Relaxed structures from a DFT study of Ta on Bi's site in Bi2Te3 (R-3m)

They can include metastable forms and reference structures, such as a clean host or a free molecule. Learned potentials proposed many of the starting structures, and made any amorphous part.

A periodic cell (Bi37TaTe57, charge +1, atomic moments summing to 0.7 μB), relaxed in r2SCAN+rVV10:
95
Lattice="-4.3949 10.1496 -10.4599 -15.3822 3.8061 0 -4.3949 12.687 10.4599" pbc="T T T"
Bi -17.6 12.677 -8.427
Bi -13.216 12.666 -8.441
Bi -8.809 12.673 -8.426
Te -13.174 15.212 -6.753
Te -4.402 7.602 -6.73
Te -15.387 11.398 -6.741
Te -10.998 11.409 -6.732
Te -6.599 11.407 -6.729
Te -17.584 15.222 -6.737
Te -8.786 15.21 -6.736
Te -13.179 17.765 -3.768
Te -10.986 6.361 -3.722
Te -6.595 6.367 -3.72
Te -17.578 10.16 -3.735
Te -13.171 10.156 -3.719
Te -8.783 10.16 -3.723
Te -4.406 10.167 -3.741
Te -15.373 13.966 -3.727
Te -10.95 13.96 -3.698
Te -6.589 13.97 -3.724
Te -17.595 17.778 -3.711
Te -8.787 17.771 -3.72
Bi -6.594 8.903 -2.05
Bi -17.554 12.695 -2.073
Bi -13.175 5.082 -2.042
Bi -8.788 5.093 -2.013
Bi -4.385 5.066 -2.047
Bi -15.358 8.891 -2.033
Bi -10.971 8.883 -2.008
Bi -13.163 12.679 -1.996
Bi -8.783 12.713 -2.048
Bi -19.783 16.506 -2.034
Bi -15.369 16.503 -2.033
Bi -10.975 16.528 -2.004
Bi -6.574 16.511 -2.014
Bi -17.589 20.316 -2.02
Bi -13.163 20.326 -2.034
Bi -8.765 20.308 -2.032
Te -0.009 0.007 0.002
Te -10.99 3.81 0
Te -6.589 3.835 0.013
Te -2.203 3.832 0.011
Te -13.189 7.611 -0.006
Te -8.785 7.618 0.005
Te -15.383 11.419 -0.019
Te -10.977 11.424 0.006
Te -13.192 15.223 0
Te -8.786 15.208 0.02
Te -19.784 19.025 -0.001
Te -15.399 19.036 0.014
Te -10.993 19.031 0.007
Te -21.984 22.838 0
Te -17.588 22.84 0.001
Te -13.195 22.835 0.003
Te -4.4 7.846 0.13
Te -6.424 11.297 0.143
Te -17.743 15.126 0.108
Ta -4.408 10.127 1.838
Bi -15.405 6.331 2.032
Bi -11.008 6.338 2.014
Bi -6.603 6.321 2.032
Bi -17.614 10.14 2.003
Bi -13.214 10.146 2.016
Bi -8.821 10.139 2.046
Bi -15.402 13.945 2.027
Bi -11.026 13.948 2.044
Bi -6.636 13.926 2.005
Bi -17.556 17.756 1.998
Bi -13.2 17.751 2.04
Bi -8.815 17.752 2.037
Bi -19.804 21.541 2.023
Bi -15.397 21.564 2.039
Bi -11.011 21.559 2.037
Te -6.369 9.006 3.531
Te -17.82 12.822 3.507
Te -19.775 16.2 3.469
Te -15.415 8.897 3.702
Te -11 8.875 3.72
Te -13.219 12.669 3.733
Te -8.807 12.684 3.73
Te -15.389 16.477 3.726
Te -11.002 16.49 3.741
Te -6.599 16.454 3.715
Te -17.594 20.266 3.717
Te -13.195 20.286 3.734
Te -15.395 11.434 6.739
Te -10.989 11.439 6.74
Te -6.592 11.446 6.727
Te -17.59 15.229 6.721
Te -13.186 15.242 6.743
Te -19.781 19.031 6.722
Te -8.801 15.272 6.761
Bi -15.379 13.972 8.426
Bi -6.557 13.965 8.439
Bi -11.003 13.956 8.453

A periodic cell (Bi37TaTe57, charge +2), relaxed in r2SCAN+rVV10:
95
Lattice="-4.3949 10.1496 -10.4599 -15.3822 3.8061 0 -4.3949 12.687 10.4599" pbc="T T T"
Bi -17.581 12.685 -8.414
Bi -13.204 12.68 -8.416
Bi -8.798 12.67 -8.406
Te -4.395 7.618 -6.699
Te -15.387 11.412 -6.699
Te -10.998 11.415 -6.696
Te -6.59 11.419 -6.694
Te -17.572 15.232 -6.703
Te -13.163 15.244 -6.716
Te -8.79 15.22 -6.707
Te -10.985 6.346 -3.768
Te -6.592 6.358 -3.758
Te -13.173 10.149 -3.764
Te -17.573 10.158 -3.768
Te -8.782 10.151 -3.761
Te -4.392 10.156 -3.794
Te -15.37 13.956 -3.768
Te -6.581 13.961 -3.764
Te -17.578 17.766 -3.77
Te -8.793 17.774 -3.774
Te -10.957 13.95 -3.744
Te -13.19 17.762 -3.748
Bi -13.183 5.079 -2.057
Bi -4.395 5.058 -2.069
Bi -15.366 8.882 -2.051
Bi -6.598 8.886 -2.079
Bi -17.576 12.691 -2.091
Bi -8.803 12.706 -2.07
Bi -19.776 16.507 -2.08
Bi -15.36 16.518 -2.074
Bi -8.804 5.082 -2.035
Bi -10.985 8.869 -2.035
Bi -13.195 12.672 -2.031
Bi -10.956 16.532 -2.044
Bi -6.576 16.515 -2.038
Bi -17.594 20.321 -2.044
Bi -13.166 20.339 -2.042
Bi -8.764 20.309 -2.044
Te -0.005 0.007 -0.002
Te -10.986 3.814 0.001
Te -6.587 3.836 0.016
Te -2.201 3.828 0.013
Te -13.184 7.614 -0.006
Te -8.779 7.627 -0.001
Te -15.382 11.422 -0.021
Te -10.967 11.421 0.014
Te -13.203 15.223 0.011
Te -8.787 15.212 0.02
Te -19.785 19.034 -0.019
Te -15.399 19.025 0.001
Te -10.992 19.031 -0.002
Te -21.982 22.841 -0.007
Te -17.586 22.845 -0.008
Te -13.193 22.84 0.002
Te -4.394 7.855 0.136
Te -6.39 11.31 0.143
Te -17.774 15.119 0.133
Ta -4.403 10.15 1.877
Bi -15.384 6.332 2.045
Bi -10.993 6.35 2.026
Bi -6.586 6.309 2.003
Bi -17.609 10.109 1.998
Bi -13.213 10.16 2.028
Bi -8.82 10.176 2.016
Bi -15.361 14.001 1.997
Bi -6.633 13.959 2.012
Bi -17.538 17.775 1.998
Bi -8.797 17.774 2.046
Bi -19.785 21.556 2.036
Bi -15.382 21.575 2.046
Bi -10.991 21.574 2.05
Bi -11.005 13.97 2.062
Bi -13.171 17.782 2.055
Te -6.348 9.031 3.5
Te -17.831 12.838 3.488
Te -19.774 16.218 3.492
Te -15.414 8.898 3.738
Te -10.981 8.906 3.742
Te -13.228 12.705 3.748
Te -15.383 16.505 3.749
Te -6.596 16.471 3.745
Te -17.587 20.277 3.743
Te -8.803 12.702 3.761
Te -10.99 16.511 3.773
Te -13.19 20.312 3.769
Te -15.396 11.433 6.688
Te -10.987 11.435 6.694
Te -6.588 11.422 6.683
Te -17.591 15.224 6.678
Te -13.185 15.237 6.701
Te -8.792 15.258 6.719
Te -19.781 19.019 6.691
Bi -11.007 13.946 8.423
Bi -6.566 13.941 8.41
Bi -15.386 13.972 8.406

A periodic cell (Bi37TaTe57, atomic moments summing to 1.4 μB), relaxed in r2SCAN+rVV10:
95
Lattice="-4.3949 10.1496 -10.4599 -15.3822 3.8061 0 -4.3949 12.687 10.4599" pbc="T T T"
Te -4.398 10.151 -10.456
Bi -17.584 12.686 -8.408
Bi -13.192 12.689 -8.413
Bi -8.792 12.688 -8.411
Te -4.401 7.614 -6.694
Te -15.387 11.419 -6.691
Te -10.991 11.418 -6.698
Te -6.595 11.422 -6.694
Te -17.578 15.23 -6.693
Te -13.166 15.241 -6.697
Te -8.786 15.229 -6.687
Te -10.982 6.345 -3.759
Te -13.178 10.149 -3.759
Te -17.575 10.155 -3.752
Te -4.389 10.156 -3.758
Te -15.369 13.959 -3.752
Te -8.796 17.765 -3.766
Te -6.585 6.351 -3.742
Te -8.779 10.155 -3.747
Te -10.945 13.939 -3.734
Te -6.588 13.955 -3.747
Te -13.198 17.747 -3.734
Te -17.572 17.758 -3.747
Bi -13.185 5.072 -2.053
Bi -8.796 20.298 -2.051
Bi -8.791 5.082 -2.031
Bi -4.389 5.078 -2.041
Bi -15.369 8.878 -2.044
Bi -10.98 8.881 -2.032
Bi -6.585 8.894 -2.033
Bi -17.563 12.696 -2.049
Bi -13.169 12.674 -2.013
Bi -8.779 12.692 -2.038
Bi -19.773 16.496 -2.031
Bi -15.366 16.495 -2.044
Bi -10.974 16.492 -2.011
Bi -6.598 16.507 -2.038
Bi -17.591 20.305 -2.041
Bi -13.188 20.309 -2.034
Te -10.988 3.809 0.007
Te -6.591 3.815 0.005
Te -2.196 3.806 0
Te -13.182 7.611 0.001
Te -8.785 7.617 0.006
Te -15.375 11.414 -0.006
Te -10.981 11.421 0.005
Te -13.184 15.226 -0.001
Te -8.793 15.22 0.014
Te -19.784 19.034 0.005
Te -15.395 19.027 0.003
Te -10.991 19.029 0.009
Te -21.979 22.84 0.004
Te -17.586 22.842 0.004
Te -13.193 22.836 0.008
Te -4.387 7.811 0.118
Te -6.427 11.324 0.128
Te -17.739 15.126 0.122
Ta -4.394 10.141 1.901
Bi -15.385 6.343 2.048
Bi -10.984 6.347 2.046
Bi -6.573 6.349 2.046
Bi -13.186 10.149 2.048
Bi -17.589 10.15 2.049
Bi -17.581 17.744 2.043
Bi -19.789 21.558 2.047
Bi -15.395 21.561 2.049
Bi -10.996 21.566 2.048
Bi -8.783 10.155 2.065
Bi -6.606 13.937 2.054
Bi -15.394 13.957 2.057
Bi -11.001 13.952 2.059
Bi -13.197 17.758 2.052
Bi -8.797 17.757 2.051
Te -6.379 9.004 3.539
Te -17.789 12.805 3.536
Te -19.779 16.244 3.527
Te -15.393 8.894 3.764
Te -10.976 8.884 3.773
Te -13.208 12.685 3.772
Te -8.798 12.691 3.782
Te -15.391 16.489 3.773
Te -10.996 16.497 3.77
Te -6.594 16.477 3.767
Te -17.593 20.279 3.763
Te -13.193 20.301 3.769
Te -15.398 11.424 6.696
Te -10.99 11.425 6.704
Te -6.598 11.413 6.696
Te -17.592 15.218 6.687
Te -13.188 15.225 6.704
Te -8.792 15.262 6.73
Te -19.778 19.012 6.696
Bi -15.394 13.961 8.41
Bi -11.002 13.961 8.434
Bi -6.582 13.956 8.432

A periodic cell (Bi37TaTe57, charge -1, atomic moments summing to 2.1 μB), relaxed in r2SCAN+rVV10:
95
Lattice="-4.3949 10.1496 -10.4599 -15.3822 3.8061 0 -4.3949 12.687 10.4599" pbc="T T T"
Bi -17.587 12.687 -8.416
Bi -13.194 12.692 -8.419
Bi -8.799 12.689 -8.426
Te -4.404 7.612 -6.702
Te -15.392 11.422 -6.697
Te -10.995 11.419 -6.706
Te -6.604 11.42 -6.706
Te -17.586 15.229 -6.698
Te -13.182 15.237 -6.688
Te -8.79 15.226 -6.692
Te -10.982 6.348 -3.758
Te -13.184 10.153 -3.754
Te -8.802 17.76 -3.763
Te -6.583 6.351 -3.738
Te -17.588 10.16 -3.74
Te -8.779 10.155 -3.738
Te -4.393 10.156 -3.749
Te -10.945 13.93 -3.726
Te -6.593 13.949 -3.739
Te -15.379 13.959 -3.735
Te -13.206 17.731 -3.73
Te -17.584 17.753 -3.741
Bi -13.192 5.072 -2.055
Bi -8.816 20.297 -2.062
Bi -8.787 5.082 -2.032
Bi -4.392 5.098 -2.02
Bi -15.379 8.881 -2.043
Bi -10.979 8.883 -2.029
Bi -6.574 8.896 -2.011
Bi -17.575 12.702 -2.017
Bi -13.166 12.673 -2.002
Bi -8.772 12.684 -2.021
Bi -19.773 16.49 -2.015
Bi -15.379 16.485 -2.031
Bi -10.978 16.474 -2
Bi -6.605 16.501 -2.035
Bi -17.592 20.303 -2.041
Bi -13.211 20.289 -2.036
Te -0.005 0.001 -0.002
Te -10.992 3.808 0.004
Te -6.6 3.808 0
Te -2.199 3.801 -0.004
Te -13.188 7.61 0
Te -8.791 7.613 0.005
Te -15.381 11.414 -0.002
Te -10.985 11.415 0.008
Te -13.188 15.226 0.001
Te -8.795 15.22 0.012
Te -19.789 19.036 0.007
Te -15.396 19.034 -0.003
Te -10.991 19.029 0.003
Te -21.983 22.84 0.001
Te -17.591 22.84 0.003
Te -13.194 22.829 0.001
Te -4.395 7.791 0.123
Te -6.443 11.328 0.129
Te -17.737 15.137 0.126
Ta -4.402 10.146 1.921
Bi -15.391 6.343 2.042
Bi -10.986 6.348 2.044
Bi -13.189 10.148 2.048
Bi -10.998 13.948 2.049
Bi -13.209 17.756 2.037
Bi -8.802 17.753 2.041
Bi -19.796 21.56 2.041
Bi -15.401 21.558 2.038
Bi -11.001 21.562 2.038
Bi -6.591 6.362 2.076
Bi -8.776 10.138 2.082
Bi -17.587 10.16 2.066
Bi -15.408 13.946 2.068
Bi -6.586 13.938 2.079
Bi -17.609 17.754 2.072
Te -6.362 9.012 3.564
Te -17.814 12.816 3.551
Te -19.779 16.219 3.558
Te -15.393 8.891 3.767
Te -10.982 8.876 3.775
Te -13.206 12.682 3.769
Te -8.796 12.685 3.779
Te -15.397 16.489 3.768
Te -11.003 16.494 3.759
Te -6.595 16.483 3.769
Te -17.601 20.294 3.769
Te -13.197 20.299 3.76
Te -15.406 11.424 6.695
Te -10.998 11.422 6.706
Te -6.606 11.412 6.696
Te -17.59 15.221 6.685
Te -13.189 15.224 6.703
Te -8.796 15.271 6.734
Te -19.782 19.016 6.695
Bi -15.401 13.959 8.406
Bi -10.999 13.978 8.442
Bi -6.594 13.964 8.433

A periodic cell (Bi37TaTe57, charge +1, atomic moments summing to 0.7 μB), relaxed in r2SCAN+rVV10:
95
Lattice="-4.3949 10.1496 -10.4599 -15.3822 3.8061 0 -4.3949 12.687 10.4599" pbc="T T T"
Bi -17.587 12.682 -8.409
Bi -13.202 12.68 -8.418
Bi -8.799 12.68 -8.41
Te -4.402 7.611 -6.698
Te -15.389 11.412 -6.698
Te -10.998 11.413 -6.699
Te -6.599 11.418 -6.695
Te -17.583 15.229 -6.699
Te -13.169 15.24 -6.706
Te -8.792 15.224 -6.696
Te -10.986 6.344 -3.759
Te -6.596 6.355 -3.752
Te -13.178 10.147 -3.76
Te -8.787 10.148 -3.753
Te -17.576 10.155 -3.765
Te -4.397 10.152 -3.776
Te -15.377 13.955 -3.759
Te -6.593 13.959 -3.754
Te -17.577 17.762 -3.757
Te -8.8 17.773 -3.767
Te -10.958 13.946 -3.74
Te -13.191 17.757 -3.742
Bi -13.184 5.074 -2.053
Bi -4.394 5.06 -2.064
Bi -6.601 8.889 -2.066
Bi -17.567 12.693 -2.078
Bi -8.798 12.705 -2.06
Bi -15.366 16.504 -2.06
Bi -8.8 5.083 -2.025
Bi -15.368 8.882 -2.047
Bi -10.99 8.874 -2.026
Bi -13.175 12.671 -2.012
Bi -19.78 16.498 -2.049
Bi -10.982 16.514 -2.021
Bi -6.596 16.511 -2.04
Bi -17.596 20.306 -2.044
Bi -13.176 20.33 -2.04
Bi -8.779 20.299 -2.046
Te -0.008 0.005 0.003
Te -10.991 3.809 0.006
Te -6.59 3.831 0.016
Te -2.205 3.825 0.011
Te -13.188 7.611 -0.001
Te -8.788 7.621 0.006
Te -15.383 11.419 -0.014
Te -10.987 11.423 0.003
Te -13.189 15.228 -0.005
Te -8.787 15.209 0.02
Te -19.786 19.032 -0.009
Te -15.403 19.022 0.005
Te -10.993 19.029 0.004
Te -21.983 22.84 -0.002
Te -17.588 22.843 0
Te -13.196 22.836 0.007
Te -4.395 7.841 0.136
Te -6.423 11.31 0.128
Te -17.751 15.117 0.118
Ta -4.407 10.143 1.862
Bi -15.393 6.336 2.046
Bi -10.995 6.347 2.037
Bi -6.587 6.335 2.036
Bi -17.602 10.138 2.029
Bi -13.198 10.153 2.039
Bi -6.626 13.931 2.016
Bi -15.386 13.966 2.04
Bi -17.559 17.749 2.006
Bi -8.803 17.762 2.045
Bi -19.793 21.549 2.04
Bi -15.391 21.564 2.047
Bi -10.999 21.568 2.05
Bi -8.807 10.154 2.056
Bi -11.014 13.953 2.057
Bi -13.187 17.761 2.051
Te -6.372 9.023 3.522
Te -17.806 12.824 3.507
Te -19.778 16.216 3.519
Te -6.6 16.461 3.745
Te -17.594 20.268 3.745
Te -15.409 8.897 3.75
Te -10.989 8.885 3.769
Te -13.219 12.687 3.77
Te -8.804 12.694 3.769
Te -15.39 16.494 3.76
Te -10.997 16.499 3.769
Te -13.195 20.302 3.766
Te -15.399 11.428 6.694
Te -10.987 11.432 6.702
Te -6.596 11.423 6.694
Te -17.591 15.22 6.686
Te -13.187 15.233 6.707
Te -8.793 15.257 6.727
Te -19.782 19.016 6.695
Bi -6.569 13.948 8.429
Bi -15.39 13.965 8.41
Bi -11.011 13.951 8.437

A periodic cell (Bi19TaTe30, charge +2), relaxed in HSE06 with forces of up to 0.15 eV/Å left:
50
Lattice="-10.9873 3.8061 0 -2.1975 6.3435 -10.4599 -2.1975 -8.8809 -10.4599" pbc="T T T"
Te -4.406 -2.506 -20.885
Bi -8.753 -0.086 -18.939
Bi -13.16 -0.005 -18.867
Te -10.952 -1.26 -17.169
Te -13.201 2.532 -17.223
Te -6.602 -1.325 -17.142
Te -4.365 -2.473 -14.273
Te -13.179 -2.488 -14.219
Te -8.754 -2.5 -14.231
Te -10.956 1.276 -14.155
Te -6.567 1.315 -14.181
Te -13.168 5.12 -14.174
Te -8.797 5.104 -14.177
Bi -6.577 -3.793 -12.56
Bi -13.223 -0.003 -12.555
Bi -10.972 -3.797 -12.488
Bi -8.823 0.007 -12.523
Bi -4.408 0.026 -12.492
Bi -6.577 3.808 -12.478
Bi -10.948 3.877 -12.52
Bi -13.17 7.615 -12.481
Te -8.772 -5.069 -10.481
Te -10.986 -1.265 -10.453
Te -8.79 2.539 -10.399
Te -4.397 2.53 -10.441
Te -11.008 6.322 -10.424
Te -6.6 6.345 -10.413
Te -4.396 -4.852 -10.341
Te -6.384 -1.401 -10.33
Te -2.427 -1.351 -10.239
Ta -4.389 -2.551 -8.568
Bi -2.237 -6.415 -8.486
Bi -8.815 -2.488 -8.48
Bi -6.621 1.246 -8.416
Bi -11.004 1.319 -8.414
Bi -2.191 1.261 -8.352
Bi -4.393 5.028 -8.361
Bi -8.785 5.056 -8.359
Te -6.345 -3.688 -7.034
Te -2.485 -3.679 -6.966
Te -4.427 -0.317 -6.885
Te -8.847 -0.025 -6.713
Te -6.61 3.719 -6.664
Te -2.179 3.776 -6.659
Te -10.998 3.773 -6.637
Te -4.38 2.561 -3.781
Te -2.185 -1.22 -3.75
Te -8.776 2.566 -3.746
Bi -2.204 1.265 -2.078
Bi -6.595 1.321 -2.016

A periodic cell (Bi19TaTe30, net moment 2 μB), relaxed in HSE06 with forces of up to 0.12 eV/Å left:
50
Lattice="-10.9873 3.8061 0 -2.1975 6.3435 -10.4599 -2.1975 -8.8809 -10.4599" pbc="T T T"
Bi -13.181 0 -18.865
Bi -8.765 -0.019 -18.904
Te -10.976 -1.27 -17.17
Te -6.601 -1.299 -17.158
Te -13.198 2.521 -17.185
Te -4.361 -2.489 -14.254
Te -13.181 -2.484 -14.226
Te -8.766 -2.489 -14.223
Te -10.965 1.278 -14.152
Te -6.568 1.315 -14.208
Te -13.153 5.118 -14.179
Te -8.813 5.101 -14.174
Bi -10.988 -3.781 -12.492
Bi -6.567 -3.786 -12.528
Bi -13.198 -0.005 -12.512
Bi -8.804 0.017 -12.529
Bi -4.392 0.014 -12.496
Bi -6.612 3.806 -12.462
Bi -10.967 3.863 -12.497
Bi -13.187 7.647 -12.482
Te -2.21 -8.873 -10.46
Te -8.791 -5.067 -10.477
Te -10.984 -1.257 -10.476
Te -6.589 6.341 -10.451
Te -4.41 -4.904 -10.364
Te -6.429 -1.367 -10.361
Te -8.784 2.548 -10.43
Te -4.404 2.524 -10.445
Te -11.005 6.336 -10.436
Te -2.34 -1.327 -10.301
Ta -4.383 -2.538 -8.637
Bi -2.199 -6.34 -8.427
Bi -8.759 -2.531 -8.422
Bi -6.602 1.225 -8.39
Bi -2.227 1.228 -8.373
Bi -11.023 1.268 -8.388
Bi -4.39 5.045 -8.388
Bi -8.79 5.051 -8.39
Te -6.365 -3.72 -6.985
Te -2.441 -3.712 -6.941
Te -4.425 -0.298 -6.861
Te -8.826 -0.057 -6.675
Te -6.604 3.745 -6.675
Te -11.005 3.767 -6.663
Te -2.21 3.765 -6.675
Te -2.193 -1.218 -3.757
Te -8.77 2.577 -3.751
Te -4.38 2.564 -3.777
Bi -2.21 1.263 -2.074
Bi -6.597 1.311 -2.011

A periodic cell (Bi19TaTe30, charge -1, net moment 3 μB), relaxed in HSE06 with forces of up to 0.11 eV/Å left:
50
Lattice="-10.9873 3.8061 0 -2.1975 6.3435 -10.4599 -2.1975 -8.8809 -10.4599" pbc="T T T"
Bi -13.184 -0.005 -18.872
Bi -8.772 -0.017 -18.887
Te -10.988 -1.279 -17.167
Te -6.597 -1.293 -17.159
Te -13.193 2.521 -17.183
Te -13.175 -2.479 -14.222
Te -8.757 -2.477 -14.222
Te -4.362 -2.489 -14.241
Te -6.562 1.32 -14.225
Te -13.151 5.119 -14.178
Te -8.825 5.083 -14.183
Te -10.963 1.275 -14.142
Bi -10.985 -3.779 -12.499
Bi -6.559 -3.789 -12.514
Bi -13.192 0.006 -12.477
Bi -8.779 0.022 -12.533
Bi -4.387 0.011 -12.499
Bi -10.973 3.838 -12.486
Bi -6.619 3.814 -12.46
Bi -13.198 7.651 -12.485
Te -8.787 -5.08 -10.483
Te -10.979 -1.254 -10.484
Te -4.405 2.533 -10.451
Te -6.592 6.327 -10.471
Te -4.413 -4.907 -10.365
Te -6.431 -1.367 -10.362
Te -8.791 2.554 -10.442
Te -10.997 6.352 -10.449
Te -2.346 -1.302 -10.314
Ta -4.384 -2.551 -8.586
Bi -2.186 -6.33 -8.412
Bi -8.748 -2.541 -8.42
Bi -6.596 1.221 -8.374
Bi -2.223 1.239 -8.362
Bi -11.038 1.262 -8.397
Bi -8.796 5.053 -8.403
Bi -4.389 5.051 -8.399
Te -6.374 -3.741 -6.988
Te -2.443 -3.719 -6.922
Te -4.42 -0.309 -6.89
Te -8.834 -0.058 -6.684
Te -11.015 3.764 -6.666
Te -6.602 3.75 -6.677
Te -2.218 3.776 -6.67
Te -2.198 -1.203 -3.759
Te -8.769 2.582 -3.762
Te -4.373 2.562 -3.773
Bi -2.213 1.28 -2.064
Bi -6.61 1.291 -2.02
Te -0.002 0.003 -0.014

A periodic cell (Bi19TaTe30, charge +1, net moment 1 μB), relaxed in HSE06 with forces of up to 0.15 eV/Å left:
50
Lattice="-10.9873 3.8061 0 -2.1975 6.3435 -10.4599 -2.1975 -8.8809 -10.4599" pbc="T T T"
Bi -13.168 -0.001 -18.864
Bi -8.755 -0.045 -18.923
Te -10.958 -1.266 -17.171
Te -13.204 2.522 -17.186
Te -6.603 -1.312 -17.148
Te -4.364 -2.471 -14.263
Te -13.178 -2.487 -14.224
Te -8.761 -2.493 -14.231
Te -10.959 1.29 -14.171
Te -6.578 1.326 -14.207
Te -13.158 5.122 -14.186
Te -8.808 5.101 -14.181
Bi -6.577 -3.777 -12.558
Bi -10.979 -3.786 -12.484
Bi -13.187 -0.003 -12.54
Bi -8.816 0.024 -12.526
Bi -4.404 0.02 -12.482
Bi -6.603 3.799 -12.472
Bi -10.965 3.878 -12.509
Bi -13.176 7.623 -12.485
Te -8.784 -5.065 -10.476
Te -10.992 -1.254 -10.475
Te -2.208 -8.851 -10.436
Te -4.398 -4.872 -10.357
Te -6.424 -1.386 -10.363
Te -8.777 2.545 -10.426
Te -4.401 2.531 -10.44
Te -11.005 6.332 -10.428
Te -6.592 6.358 -10.424
Te -2.375 -1.336 -10.28
Ta -4.397 -2.547 -8.604
Bi -2.217 -6.383 -8.463
Bi -8.784 -2.521 -8.43
Bi -6.633 1.226 -8.419
Bi -2.199 1.238 -8.374
Bi -11.014 1.281 -8.392
Bi -4.391 5.038 -8.374
Bi -8.786 5.051 -8.375
Te -6.37 -3.694 -6.976
Te -2.455 -3.695 -6.956
Te -4.43 -0.296 -6.878
Te -8.841 -0.047 -6.672
Te -6.608 3.723 -6.679
Te -10.995 3.773 -6.651
Te -2.191 3.766 -6.671
Te -2.186 -1.228 -3.759
Te -4.382 2.56 -3.784
Te -8.771 2.575 -3.749
Bi -2.207 1.248 -2.083
Bi -6.593 1.32 -2.016

A periodic cell (Bi19TaTe30, charge -2), relaxed in HSE06:
50
Lattice="-10.9873 3.8061 0 -2.1975 6.3435 -10.4599 -2.1975 -8.8809 -10.4599" pbc="T T T"
Bi -13.157 0.023 -18.916
Bi -8.735 -0.039 -18.936
Te -6.575 -1.295 -17.176
Te -10.949 -1.244 -17.207
Te -13.164 2.551 -17.207
Te -8.746 -2.451 -14.272
Te -13.095 -2.383 -14.256
Te -4.334 -2.478 -14.243
Te -10.892 1.3 -14.179
Te -6.498 1.313 -14.211
Te -13.121 5.167 -14.2
Te -8.903 5.03 -14.099
Bi -6.558 -3.869 -12.557
Bi -8.745 -0.015 -12.57
Bi -10.975 -3.749 -12.535
Bi -4.354 0.035 -12.509
Bi -13.157 0.061 -12.504
Bi -13.194 7.672 -12.516
Bi -11.054 3.753 -12.424
Bi -6.632 3.811 -12.409
Te -8.759 -5.068 -10.502
Te -13.168 -5.044 -10.489
Te -10.954 -1.232 -10.488
Te -4.383 2.546 -10.461
Te -6.548 6.343 -10.517
Te -4.396 -4.882 -10.426
Te -6.38 -1.359 -10.378
Te -8.792 2.55 -10.414
Te -11.059 6.351 -10.403
Te -2.407 -1.307 -10.189
Ta -4.41 -2.596 -8.59
Bi -8.742 -2.518 -8.478
Bi -2.148 -6.314 -8.418
Bi -6.578 1.235 -8.397
Bi -11.009 1.306 -8.403
Bi -4.359 5.042 -8.408
Bi -8.769 5.08 -8.433
Bi -2.209 1.301 -8.29
Te -6.373 -3.763 -7.016
Te -2.493 -3.69 -6.944
Te -4.48 -0.491 -6.907
Te -8.814 -0.032 -6.726
Te -10.988 3.8 -6.67
Te -6.587 3.757 -6.696
Te -2.196 3.799 -6.65
Te -2.218 -1.158 -3.771
Te -4.381 2.526 -3.783
Te -8.758 2.596 -3.776
Bi -2.212 1.291 -2.087
Bi -6.697 1.23 -1.963

A periodic cell (Bi19TaTe30, charge -4), relaxed in HSE06:
50
Lattice="-10.9873 3.8061 0 -2.1975 6.3435 -10.4599 -2.1975 -8.8809 -10.4599" pbc="T T T"
Bi -8.648 0.1 -18.95
Bi -13.168 -0.01 -18.774
Te -6.559 -1.314 -17.173
Te -13.059 2.586 -17.189
Te -10.879 -1.191 -17.143
Te -13.117 -2.724 -14.381
Te -4.367 -2.534 -14.418
Te -6.833 1.458 -14.274
Te -8.707 -2.456 -14.163
Te -10.905 1.319 -14.205
Te -13.091 5.185 -14.241
Te -8.766 5.145 -14.11
Bi -4.399 0.036 -12.777
Bi -13.161 -0.099 -12.722
Bi -10.968 -3.756 -12.47
Bi -6.506 -3.748 -12.451
Bi -8.819 0.09 -12.499
Bi -10.914 3.877 -12.45
Bi -13.198 7.631 -12.419
Bi -6.659 3.798 -12.316
Te -2.459 -1.414 -11.023
Te -8.706 -5.018 -10.484
Te -11.046 -1.204 -10.486
Te -4.375 2.467 -10.478
Te -8.84 2.584 -10.382
Te -10.979 6.352 -10.428
Te -6.534 6.352 -10.419
Te -13.145 10.127 -10.445
Te -4.224 -4.707 -10.297
Te -6.183 -1.258 -10.297
Ta -3.857 -2.231 -8.626
Bi -8.614 -2.358 -8.48
Bi -2.142 -6.402 -8.39
Bi -2.53 0.437 -8.387
Bi -11.844 1.381 -8.37
Bi -4.289 4.946 -8.356
Bi -6.66 1.253 -8.249
Bi -8.868 5.033 -8.236
Te -6.185 -3.561 -7.18
Te -2.609 -3.888 -6.677
Te -8.789 -0.045 -6.669
Te -2.107 3.787 -6.678
Te -4.575 -0.386 -6.595
Te -6.559 3.773 -6.594
Te -10.93 3.803 -6.478
Te -2.215 -1.225 -3.7
Te -8.725 2.572 -3.69
Te -4.33 2.623 -3.694
Bi -2.179 1.247 -2.09
Bi -6.617 1.286 -1.886

A periodic cell (Bi19TaTe30, charge -3, net moment 1 μB), relaxed in HSE06:
50
Lattice="-10.9873 3.8061 0 -2.1975 6.3435 -10.4599 -2.1975 -8.8809 -10.4599" pbc="T T T"
Te -15.347 1.27 -20.886
Bi -8.664 0.091 -18.949
Bi -13.175 -0.001 -18.758
Te -6.569 -1.306 -17.171
Te -13.069 2.596 -17.189
Te -10.893 -1.222 -17.15
Te -13.117 -2.723 -14.383
Te -4.377 -2.508 -14.418
Te -6.828 1.447 -14.291
Te -8.714 -2.466 -14.175
Te -10.91 1.34 -14.198
Te -13.071 5.187 -14.235
Te -8.754 5.139 -14.108
Bi -4.413 0.031 -12.754
Bi -13.161 -0.065 -12.726
Bi -10.97 -3.762 -12.482
Bi -6.505 -3.748 -12.457
Bi -8.822 0.09 -12.517
Bi -10.916 3.924 -12.439
Bi -13.189 7.612 -12.418
Bi -6.646 3.783 -12.329
Te -2.468 -1.41 -10.989
Te -8.707 -5.019 -10.494
Te -11.051 -1.197 -10.493
Te -4.357 2.468 -10.461
Te -8.829 2.569 -10.379
Te -10.971 6.349 -10.421
Te -6.538 6.34 -10.416
Te -4.235 -4.725 -10.299
Te -6.197 -1.27 -10.318
Ta -3.892 -2.246 -8.616
Bi -8.631 -2.374 -8.469
Bi -2.162 -6.378 -8.418
Bi -2.469 0.49 -8.337
Bi -6.657 1.231 -8.292
Bi -11.818 1.353 -8.35
Bi -8.855 5.027 -8.285
Bi -4.293 4.958 -8.342
Te -6.185 -3.562 -7.162
Te -8.767 -0.048 -6.67
Te -2.108 3.801 -6.656
Te -2.608 -3.898 -6.648
Te -4.583 -0.328 -6.597
Te -6.571 3.766 -6.609
Te -10.995 3.762 -6.493
Te -2.21 -1.243 -3.715
Te -8.72 2.562 -3.685
Te -4.319 2.611 -3.705
Bi -2.151 1.238 -2.101
Bi -6.582 1.298 -1.895
